First-principles data

When cubic LuCu4Au (F-43m) is calculated with mBEEF, the E_form is -0.39 eV/atom.
When CsK2OI (P4/mmm) is calculated with DFT-LDA, the cell volume per atom is 30.6 Å^3/atom.
When monoclinic CoC2N2S2 (C2/m) (1.5 GPa) is calculated with r²SCAN+rVV10, the maximum distance from S to its first-shell neighbors is 1.638 angstrom and the volume change is -5.310 %.
We ran GW (G0W0@PBE) on tetragonal Ca4AsSbO (I4mm) ((100) plane strained biaxially by +1.6%, remaining dimensions unchanged) and found that its theoretical direct band gap is 2.459 eV.
When hexagonal LaAu2Zn3 (P6/mmm) (with the lattice vectors of LaRh2Zn3) is calculated with r2SCAN meta-GGA, the average distance from each atom to its closest neighbor is 2.674 angstrom and the mean Au-site bond distance (CN = 6) is 2.583 angstrom.
We ran MACE-MPA-0 (machine-learned potential) on tetragonal Rh4NiAu (P4/mmm) and found that its c44 is 95.19 GPa, its Voigt-Reuss-Hill Poisson ratio ν_VRH is 0.315, its speed of sound (longitudinal, polycrystalline) is 4.940 km s⁻¹, its isotropic aggregate VS is 2.566 km s⁻¹ and its elastic Debye temperature θD is 352.0 K.
When tetragonal BaLu2ZnSe5 (I4/mcm) is calculated with HSE06 hybrid DFT, the E_form is -1.74 eV/atom.
We ran DFT (PBEsol) on CuScSiTe4 (I-4) and found that its c44 is 12.39 GPa.
When tetragonal Y4CuZn (P4/mmm) is calculated with HSE06 hybrid DFT, the average DOS within approximately ±0.2 eV of the Fermi level is 0.703 states/eV per atom, the Hill-averaged shear modulus GH is 35.45 GPa, the Young's modulus (Voigt–Reuss–Hill average) is 86.93 GPa, the c11 is 104.4 GPa, the c12 is 28.20 GPa and the c13 is 31.19 GPa.
We ran r2SCAN meta-GGA on trigonal Al6As5N (P31m) and found that its cell volume per atom is 20.1 Å^3/atom.
We ran DFT (PBEsol) on Nb2Pd3 (Immm) (-1.5% uniaxial strain along [010]) and found that its average DOS within approximately ±0.2 eV of the Fermi level is 0.705 states/eV per atom, its E_strain is 1.817 meV/atom and its longitudinal stress in uniaxial tension (+) or compression (−) is -2.634 GPa.
We ran SG4 on BeCd3Se2Te2 (Fmm2) and found that its effective mass of electrons is 0.10 m0.
We ran PBEsol+DMFT on tetragonal Ti3Mn2Fe (P4/mmm) (biaxially strained by +1.5% in the (001) plane) and found that its largest long-lived d-shell local moment in the paramagnetic state is 0.456 Bohr magnetons, its largest equal-time local magnetic moment of any d shell is 1.962 Bohr magnetons and its mass enhancement factor is 1.412.
When Ba2SnGeO6 (P21) is calculated with r²SCAN+D3(BJ)-ATM (remark: doubtful: it includes the strain energy of another functional's geometry), the enthalpy of mixing ΔH_mix from the P212121 end members BaGeO3 and BaSnO3 is 18.82 meV/atom.
When Mg4ZnSe5 (R3m) is calculated with vdW-DF2, the cell volume per atom is 27.4 Å^3/atom.
When hexagonal Mg4Pt2InAl (P-6m2) is calculated with HSE06 hybrid DFT, the softest optical mode frequency at q = 0 (negative if unstable) is 62.00 cm⁻¹.
We ran DFT (PBEsol) on orthorhombic Sn2Pb3Si3 (Cmm2) and found that its cell volume per atom is 30.6 Å^3/atom.
We ran r2SCAN meta-GGA on Be2Al2Si2P3N3 (P1) and found that its highest zone-center phonon frequency of the computed cell is 731.3 cm⁻¹ and its enthalpy of mixing ΔH_mix from the Cc end members BeAlSiN3 and BeAlSiP3 is 281.0 meV/atom.
When Hf2SiC (P63/mmc) is calculated with DFT (PBEsol), the cell volume per atom is 15.1 Å^3/atom.
When wurtzite-kesterite Ag2ZnSiS4 (uniaxial strain ∥ [001]: -3%, transverse dimensions constant) is calculated with r2SCAN meta-GGA, the E_strain is 5.535 meV/atom and the longitudinal stress in uniaxial tension (+) or compression (−) is -2.845 GPa.
When tetragonal palladous oxide is calculated with r2SCAN meta-GGA, the a-axis length is 3.056 angstrom, the cell length c is 5.371 angstrom, the crystal density is 8.106 g/cm^3, the average distance from each atom to its closest neighbor is 2.034 angstrom and the mean bond length at the Pd site for 4-fold coordination is 2.034 angstrom. As measured, it has a = 3.047, c = 5.343 Å (tetragonal, 293 K) and a density of 8.3 g/cm³ (tetragonal, 298 K).
When rhombohedral Mg2Ni3As (R-3m) is calculated with rev-vdW-DF2, the average DOS within approximately ±0.2 eV of the Fermi level is 0.543 states/eV per atom.
When trigonal Ag3PO4 (trisilver phosphate) (P-3m1) is calculated with DD-PBE0, the theoretical direct band gap is 3.134 eV.
We ran optB88-vdW on orthorhombic TaAl (Immm) and found that its average DOS within approximately ±0.2 eV of the Fermi level is 0.691 states/eV per atom and its mean carrier speed at the Fermi energy is 4.601 10⁵ m/s.
We ran DFT-LDA on orthorhombic Ga2S3 (digallium trisulfide) (Imm2) and found that its cell volume per atom is 20.3 Å^3/atom. Experiment gives Ga2S3 (Cc) a volume of 21.34 Å³/atom (294 K, diffraction).
We ran PET-OMAD-S (machine-learned potential) on hexagonal Cs4Rb2PAs (P-6m2) and found that its softest optical mode frequency at q = 0 (negative if unstable) is 34.58 cm⁻¹.
When HgCd4SeTe4 (R3m) (+1.5% biaxial strain in the (0001) plane) is calculated with Stillinger-Weber (force field), the E_strain is 3.793 meV/atom and the average in-plane stress (tensile positive) is 1.218 GPa.
We ran vdW-DF-cx on tetragonal NaCuInGaTe4 (I-4) and found that its cell volume per atom is 32.7 Å^3/atom.
When monoclinic Mg2BN2Cl (C2/c) is calculated with MACE-MPA-0 (machine-learned potential), the bulk modulus B0 is 67 GPa.
When trigonal In8P4As3Sb (P3m1) is calculated with HISS+SOC, the cell volume per atom is 27.2 Å^3/atom.
When trigonal InGa3P3Sb (P3m1) is calculated with PET-OMat-S (machine-learned potential), the cell volume per atom is 24.4 Å^3/atom.
When palmierite-type Ba3Nb2O8 (R-3m) is calculated with r²SCAN+D3(BJ)-ATM, the E_form is -3.18 eV/atom.